## Ra<sub>2</sub>Fe<sub>2</sub>OS<sub>2</sub>F<sub>2</sub> [#139]
r2SCAN results
volume: 19 Å³/atom

## CoAl [P213]
PBE results
volume: 12 Å³/atom

## RbAgF<sub>4</sub> [#12]
r2SCAN results
volume: 19 Å³/atom

## silver indium disulfide (AgInS<sub>2</sub>) [#33]
r²SCAN+rVV10 results
volume: 24 Å³/atom
lab value: volume = 24.22 Å³/atom (diffraction)

## LiFe<sub>2</sub>OsO<sub>6</sub> [#146]
HSE06 results
volume: 10 Å³/atom

## elemental selenium (Se) [#142]
PBE results
volume: 51 Å³/atom
lab value: Se (P21/c): volume = 30.13 Å³/atom (diffraction)

## Cu<sub>2</sub>MnO<sub>4</sub> [#59]
r2SCAN results
volume: 11 Å³/atom

## Ca<sub>2</sub>SnBr<sub>6</sub> [#164]
r²SCAN+rVV10 results
volume: 33 Å³/atom

## LaAcTi<sub>2</sub>O<sub>6</sub> [#155]
r2SCAN results
volume: 13 Å³/atom

## 2H-BaCoO3 [P63/mmc]
r²SCAN+U results
volume: 13 Å³/atom
lab value: BaCoO3 (P-6m2): volume = 13.11 Å³/atom (diffraction)

## Hg<sub>2</sub>Cd<sub>5</sub>S<sub>6</sub>Cl<sub>2</sub> [#44]
r²SCAN+rVV10 results
volume: 26 Å³/atom

## As<sub>4</sub>O<sub>4</sub>Cl<sub>12</sub> [#82]
r²SCAN+D4 results
volume: 23 Å³/atom